When Re<sub>4</sub>BC (P-6m2, #187) is calculated with r²SCAN, the total magnetic moment per atom is 0.0 μB/atom.
We ran r2SCAN+rVV10 on Hg3Mn2Te2Cl6 (P-3m1) and found that its total magnetic moment per atom is 0.0 μB/atom.
We ran HSE on manganese(II) chromate (P2<sub>1</sub>/c, #14) and found that its total magnetic moment per atom is 0.8 μB/atom. Experiment gives Mn0.5Cr0.5O2 (alloy, orthorhombically distorted rutile, CaCl2 type, Pnnm) a saturation moment per atom of 0.107 μB.
When La<sub>4</sub>Mn<sub>2</sub>P<sub>2</sub>O<sub>5</sub> (P-4m2, #115) is calculated with r²SCAN, the total magnetic moment per atom is 0.0 μB/atom.
When MnVOF4 (Cc) is calculated with GGA-PBE, the total magnetic moment per atom is 0.0 μB/atom.
When CuCl<sub>4</sub> (P2<sub>1</sub>/c, #14) is calculated with r²SCAN (remark: the magnetic order is undecided), the total magnetic moment per atom is 0.2 μB/atom.
When titanium disilicide (I4<sub>1</sub>/amd, #141) is calculated with GGA-PBE, the total magnetic moment per atom is 0.0 μB/atom.
When LuWO4Cl (C2/m) is calculated with GGA-PBE, the total magnetic moment per atom is 0.0 μB/atom.
We ran GGA-PBE on MnPdGe (P-62m, #189) and found that its total magnetic moment per atom is 1.1 μB/atom. Measurements on it find a saturation moment per atom of 1.167 μB (powder, 6 K, saturation magnetization).
When SrB12 (Fm-3m) is calculated with GGA-PBE, the total magnetic moment per atom is 0.0 μB/atom.
When CsTl<sub>3</sub>(CO<sub>3</sub>)Cl<sub>2</sub> (Pm, #6) is calculated with r2SCAN+rVV10, the total magnetic moment per atom is 0.0 μB/atom.
When Cr2MnSi6 (Fmmm) is calculated with r²SCAN, the total magnetic moment per atom is 0.0 μB/atom.
We ran r2SCAN+rVV10 on Na<sub>4</sub>CuAuBi<sub>2</sub> (C2/m, #12) and found that its total magnetic moment per atom is 0.0 μB/atom.
When Pd3P (Pnma) is calculated with r²SCAN, the total magnetic moment per atom is 0.0 μB/atom.
We ran r2SCAN+rVV10 on CdTcI<sub>2</sub>Cl<sub>4</sub> (P-1, #2) and found that its total magnetic moment per atom is 0.0 μB/atom.
We ran r²SCAN on Zr<sub>2</sub>Pd<sub>3</sub>ZnIn<sub>2</sub> (P-4m2, #115) and found that its total magnetic moment per atom is 0.0 μB/atom.